Formula & Symmetry & Case & observed & Functional & Remark & Largest atomic spin magnetic moment [μB] \\
\hline
CaInGaF6 & P312 & Mg substituting for In, 25% Mg & - & HSE06 & doubtful: the result may have an error that comes from the set-up or the analysis & 0.116 \\
Li3Ni2O6Sb(010) slab & C2/m, #12 & d_slab = 13.4 Å & - & HISS & - & 1.757 \\
MnS & Cmc21 & - & MnS (α, Fm-3m): ordered moment 5 μB (for Mn, low temperature, neutron diffraction) & r2SCAN & - & 4.160 \\
AlFe6Ga2(100) slab & C2/m, #12 & d_slab = 7.9 Å & - & r2SCAN & - & 3.153 \\
LaCr4Cu3O12 & Im-3 & - & ordered moment 1.6 μB (for Cr, 5 K, neutron powder diffraction) & HSE06 & doubtful & 2.318 \\
ClSV & C2/m, #12 & ultrathin sheet, 2 ML & - & r2SCAN & - & 1.833 \\
NaPrS2(11-20) slab & R-3m, #166 & d_slab = 4.1 Å & - & r2SCAN+rVV10 & - & 1.884 \\
CrI3Rb(100) slab & C2/m, #12 & d_slab = 6.8 Å & - & PBEsol & - & 3.707 \\
Nb3ReSe8 & Cm, #8 & ultrathin sheet, 1-layer slab & - & HSEsol & - & 0.671 \\
CrO6OsTl & P312, #149 & - & - & PBEsol+U & - & 2.687 \\
ilmenite-type zinc metasilicate & R-3, #148 & W on the Si site (WSi), 1 out of 8 & - & LC-ωPBE & doubtful: the result may have an error that comes from the set-up or the analysis & 1.104 \\
KGdS2 & R-3m & (11-20) surface, 8.1 Å film & - & HISS & - & 7.009 \\
NNi8(111) slab & Fm-3m, #225 & d_slab = 16.4 Å & - & HISS & - & 0.968 \\
copper(II) tantalate (CuTa2O6) & Imm2, #44 & - & - & PBEsol & - & 0.577 \\
FeO6RuSr(11-20) slab & P312, #149 & d_slab = 7.6 Å & - & PBEsol & doubtful & 2.517 \\
AgCa4Co2Cu3O4S4 & C222, #21 & - & - & PBEsol & doubtful & 1.528 \\
CrRh2 & - & (010) film, about 14 Å thick ({10-10} on the underlying hexagonal axes), with Ni for the outermost Rh & - & BLYP & doubtful & 1.441 \\
Fe2GeHf(110) slab & Fm-3m, #225 & d_slab = 8.4 Å & - & r2SCAN & doubtful & 2.604 \\
VAlO3 & P21/m & (100) surface, 14.7 Å film & - & PBEsol & not the ground state & 1.606 \\
Mn3PtS8 & R-3m, #166 & - & - & HSE06 & - & 3.454 \\
KLaNaNbO5 & P4/nmm, #129 & Mo on the Nb site (MoNb), 1 out of 4 & - & r2SCAN+D3(BJ)-ATM & doubtful: differences from other cells or methods may come from unequal k-meshes, smearings or other settings & 0.514 \\
α-nickel molybdate & C2/m, #12 & - & ordered moment 1.45 μB (for Ni, 1.5 K, neutron powder diffraction) & PBEsol & - & 1.498 \\
AuBiO2 & C2/m, #12 & neutral antisite Bi on the Au sublattice (BiAu) (site 2 of 2), simulation box of 32 atoms & - & PBEsol & doubtful: differences from other cells or methods may come from unequal k-meshes, smearings or other settings & 0.019 \\
As2BaO11Ta2 & R-3m, #166 & Ge on the As site (GeAs), 12.5% Ge doping & - & sX-LDA & doubtful: the cell's symmetry or starting geometry may have kept it from a lower structure & 0.815 \\